Computed values

TaMo<sub>5</sub>Ir<sub>6</sub> (No. 25) was studied in MACE-MPA-0 (machine-learned potential), where its volume equals 15.2 Å³/atom.

SnO<sub>2</sub> (stannic oxide) (No. 12) was studied in PBEsol, where its volume equals 12.9 Å³/atom. Experimentally, SnO2 (P42/mnm) has a volume of 11.91 Å³/atom (diffraction).

TaWS4 (Pmma) was studied in r²SCAN+rVV10, where its volume equals 18.8 Å³/atom.

Within HSE06, Sc<sub>3</sub>RuGa<sub>2</sub>Al<sub>3</sub> (No. 189) is found to have a volume of 17.6 Å³/atom.

Zr<sub>2</sub>CoGe (No. 11) was studied in r²SCAN+rVV10, where its volume equals 17.6 Å³/atom.

Li5CuO4 (C2/m) was studied in SevenNet-0 (machine-learned potential), where its volume equals 9.8 Å³/atom.

Hf<sub>2</sub>Pt<sub>3</sub> (No. 139) was studied in r²SCAN+D3(BJ), where its volume equals 17.4 Å³/atom.

Mg4PtPdGe2 (P-6m2) was studied in r²SCAN, where its volume equals 17.7 Å³/atom.

Within HSE06, ordered AlP<sub>0.6</sub>As<sub>0.4</sub> (No. 8) is found to have a volume of 21.4 Å³/atom.

rock-salt sodium bromide was studied in PET-OMat-S (machine-learned potential), where its volume equals 27.5 Å³/atom. In the lab, it shows a volume of 26.64 Å³/atom (diffraction).

AsS<sub>2</sub> (No. 5) was studied in HSE06+D3, where its volume equals 24.9 Å³/atom.

Pd (palladium) was studied in optB88-vdW, where its volume equals 15.4 Å³/atom. Measurements on it find a volume of 14.71 Å³/atom (diffraction).

Within rev-vdW-DF2, Nb6SeS3 (Amm2) is found to have a volume of 17.9 Å³/atom.

Within r²SCAN+D3(BJ), HfSnPtSe<sub>6</sub> (No. 8) is found to have a volume of 24.4 Å³/atom.

Within r²SCAN+D3(BJ), AsSeBr (No. 11) is found to have a volume of 26.6 Å³/atom.

Within r²SCAN, YPt2Al (P63/mmc) is found to have a volume of 18.6 Å³/atom.

Within r²SCAN, Ba<sub>2</sub>SrV<sub>3</sub>O<sub>9</sub> (No. 164) is found to have a volume of 11.9 Å³/atom.

Ru2CoAl3 (P4/mmm) was studied in PBEsol, where its volume equals 12.6 Å³/atom.

Within PBEsol, VAu3 (P4/nmm) is found to have a volume of 16.1 Å³/atom.

Ag2SiTe3 (P21/c) was studied in PET-OMAD-S (machine-learned potential), where its volume equals 27.7 Å³/atom.

Ag<sub>3</sub>Sn<sub>4</sub> (No. 12) was studied in PBEsol, where its volume equals 22.7 Å³/atom.

Pt<sub>6</sub>S<sub>7</sub>O (No. 155) was studied in SevenNet-l3i5 (machine-learned potential), where its volume equals 19.3 Å³/atom.

Au<sub>2</sub>Ag<sub>8</sub>In (No. 12) was studied in SevenNet-0 (machine-learned potential), where its volume equals 18.4 Å³/atom.

RuCo2Ga4 (I4/mmm) was studied in r²SCAN, where its volume equals 13.7 Å³/atom.